First-principles data

r²SCAN predicts that Ho4OsCu3 (Cm) has a cell volume per atom of 21 Å³ per atom. GGA-PBE predicts that Zr3Al (Pm-3n, no. 223) has a cell volume per atom of 21 Å³ per atom. As measured, Zr3Al (Pm-3m) has a volume of 21.18 Å³/atom (diffraction). r2SCAN+U predicts that Ni12Fe11TiO32 (R3m) has a cell volume per atom of 10 Å³ per atom. r²SCAN predicts that LiFeAs (I-4m2, no. 119) has a cell volume per atom of 16 Å³ per atom. Experiment gives LiFeAs (P4/nmm) a volume of 14.94 Å³/atom (100 K, diffraction).